Simulation summary

Formula  Space group  Case  expt.  Method  Remark  Result
Zn2SnGeN4  Pmn21  -  -  derived from a search for surface states (r²SCAN)  -  share of the crystal's semilocal gap that the face keeps 91 %
SbPO4  P21/m  (001) surface  -  r²SCAN+rVV10  -  ionization energy 6.59 eV
rhombohedral Ba1 Cu2 Ga1  R-3m  -  -  r²SCAN+rVV10  -  density 6.28 g/cm³; energy above competing phases 13 meV/atom; cohesive energy 3.62 eV/atom; states at Fermi level 0.44 per eV per atom
orthorhombic In1 N1 Zr3  Cmcm  -  -  LDA  -  shear modulus 79 GPa; Young's modulus 200 GPa
hexagonal Bi2Ge2Te5  P-3m1  -  -  HSE06  -  calculated least direct gap 1.03 eV; calculated band gap with spin-orbit coupling 0.12 eV
monoclinic Hf1 Te3(10-3) slab  P2₁/m  -  -  vdW-DF-cx  perhaps lowered by a distortion  surface energy 0.35 J/m²
HgZn4TeSe4  I-4m2  -  -  r²SCAN+rVV10  -  elongation of the equilibrium shape 1; flatness of the equilibrium shape 1.33; share of the equilibrium shape on its main form of face 45 %; mean surface energy of the equilibrium shape 0.43 J/m²; formation energy of a 5 nm particle -0.542 eV per atom; sphericity of the equilibrium shape 0.90
trigonal Br6 Cs1 V2  P-31m  -  -  r²SCAN+rVV10  -  elongation of the equilibrium shape 1; flatness of the equilibrium shape 1.24; mean surface energy of the equilibrium shape 0.22 J/m²; formation energy of a 5 nm particle -1.335 eV per atom; sphericity of the equilibrium shape 0.911
triclinic Ca8 Fe8 Ge1 La8 Mn7 O48  P1  -  -  r²SCAN+U  -  shear modulus 96 GPa; Young's modulus 245 GPa
tetragonal As1 Ga1 O4  I-4  no spin  As1 Ga1 O4 (P3121): volume = 13.63 Å³/atom (293 K, diffraction)  r2SCAN  -  volume 16.2 Å³ per atom
rhombohedral Co4 Fe1  R-3m  -  -  r2SCAN  -  volume 11.1 Å³ per atom
orthorhombic Mg1 Pt2 Si1  Cmcm  -  -  r2SCAN  -  shear modulus 60 GPa; Young's modulus 159 GPa
C15 CaIr2  Fd-3m  -  -  r2SCAN  -  volume 17.8 Å³ per atom
B2 PdIn(110) slab  -  -  -  the study of adsorption in the RPA (on RPBE's orbitals and structures)  -  energy of CO on one atom less that at its best other site, in the RPA -0.29 eV
LiLa2CuW4O16  P1  -  -  HSE06  -  calculated band gap 2.90 eV
Hf3Ni2Si3  Cmcm  -  volume = 15.35 Å³/atom (diffraction)  r2SCAN  -  volume 15.1 Å³ per atom
trigonal Mo1 O36 Zn35  P3m1  -  -  r²SCANh  the magnetic order is undecided  largest atomic moment 1.03 μB; magnetisation 0.03 T
LaCoNi4  Cmmm  -  -  r2SCAN  -  magnetic moment 0.53 μB per atom
TmNi2Ge2  I4/mmm  -  -  r2SCAN  -  elongation of the equilibrium shape 1; flatness of the equilibrium shape 1.46; mean surface energy of the equilibrium shape 1.32 J/m²; formation energy of a 5 nm particle -0.528 eV per atom; sphericity of the equilibrium shape 0.90
Ba3Ru2O7  I4/mmm  double counting: following, kelvin: 600  -  r²SCAN+DMFT at 600 K, paramagnetic  -  paramagnet's gap by DMFT 0.0 eV
trigonal Be2 Mg1 P2  P-3m1  -  -  HSE06  -  calculated band gap 1.27 eV
Sr4In6O13  Iba2  -  -  a search for surface states (r²SCAN)  may differ on a face or cut of like energy  calculated reach of empty surface states into the gap 0.00 eV; calculated reach of filled surface states into the gap 0.09 eV; calculated part of the gap that surface states fill 0.09 eV
rhombohedral Al3 Mg2 Pd1(02-21) slab  R-3m  -  -  r2SCAN  -  surface energy 0.93 J/m²
NiRh2  I4/mmm  -  -  r2SCAN  the magnetic order is undecided  magnetic moment 0.84 μB per atom
orthorhombic Cd1 Mg2 Se2 Te1  Cmc2₁  -  -  r²SCAN+rVV10  -  calculated band gap 2.45 eV
orthorhombic Cl1 O3 Se1 Tb1(010) slab  Pnma  -  -  band alignment (HSE06, as a correction to r²SCAN)  about 0.4 eV more on a face of like energy; 4f levels left out  barrier for holes from cubic SiC by HSE06 1.80 eV
monoclinic Hg3 In2 Se6  C2  -  -  r²SCAN+rVV10  -  shear modulus 14 GPa; Young's modulus 38 GPa
triclinic Ag16 O48 Ta15 Tc1(101) slab  P1  -  -  r2SCAN  may be polar  surface energy 1.28 J/m²
tetragonal Cd3 O5 Si1  P4/nmm  -  -  HSE06  -  formation energy -1.72 eV per atom
mullite-type YMn₂O₅  -  -  -  r²SCAN+rVV10  -  formation energy -2.79 eV per atom
orthorhombic Al2 Ni1 Sr1(010) slab  Cmcm  -  -  RPBE  on (010), next to Al and Sr  energy of H2's fragments side by side in RPBE -0.74 eV
triclinic Ag1 O32 Zr15(-113) slab  P1  -  -  r2SCAN  may be polar  surface energy 1.15 J/m²